- Al₄As₃Sb (112̄0) (space group R3m, No. 160), 4.1 Å thick layer: PET-MAD-S 1.6+D3(BJ) (machine-learned potential) specific surface energy 0.73 J/m2
- HfZr3O8 (space group P-42m): GGA-PBE a-axis lattice constant 5.108 Å, unit cell dimension c 5.268 Å
- MgCeLuGe₂ (space group Cmmm, No. 65): SevenNet-0 (machine-learned potential) isotropic shear modulus μ (Hill approximation) 26.61 GPa, VRH Young's modulus 70.57 GPa, Poisson's ratio (Voigt–Reuss–Hill average) 0.326
- L12 Ni3Fe (space group Pm-3m), (111) surface, 4.1 Å film: vdW-DF-cx electron work function 4.78 eV
- Li2HCl (space group R-3m), (10-10) surface, 3.8 Å film: GGA-PBEsol EA 2.19 eV
- B2 YAu: PET-OMAD-S (machine-learned potential) mean atomic volume 22.3 Å3/atom [experimental value: volume = 22.54 Å³/atom (diffraction)]
- KLiNb2O6 (space group P1), Ta substituting for Nb (3-fold site), 1 in 6: GGA-PBE a-axis lattice constant 5.356 Å, b-axis lattice constant 5.356 Å, unit cell dimension c 6.996 Å, mean dopant–neighbour distance over the 3 closest atoms 1.905 Å, relative change in volume per atom 0.122 %
- HfZrN₂ (112̄0) (space group P6̄m2, No. 187), 7.9 Å thick layer: GGA-PBEsol electron work function 3.87 eV